Simulation summary

According to DSH, Cs2BrClF4 (P2/m) has a calculated bandgap energy of 8.6 eV. At the GLLB-SC level, KInCl3 (R3) (+0.5% biaxial strain in the (0001) plane) shows a calculated bandgap energy of 3.5 eV. At the BLYP level, AlVGe (P4/nmm) shows a calculated bandgap energy of 0.0 eV. At the TM level, AlNbO4 (Pnc2) (+2.4% uniaxial strain along [100], other dimensions held) shows a calculated bandgap energy of 3.1 eV. At the mTASK level, SrInAlTeSe3 (Aem2) shows a calculated bandgap energy of 2.3 eV. At the optB88-vdW level, SiSe2 (Cc) shows a calculated bandgap energy of 1.8 eV. When SiSe2 (phase not stated) is measured, the band gap is 2.4 eV. According to r²SCANh+SOC, SrPtTeO6 (P312) (-3% biaxial strain in the (0001) plane) has a calculated bandgap energy of 3.9 eV. At the DFT-HSE06 level, MgBi2O6 (P-31m) shows a calculated bandgap energy of 2.1 eV. Experiment gives MgBi2O6 (P42/mnm) an optical gap of 1.8 eV (at an unstated temperature, on a degenerate n-type polycrystal).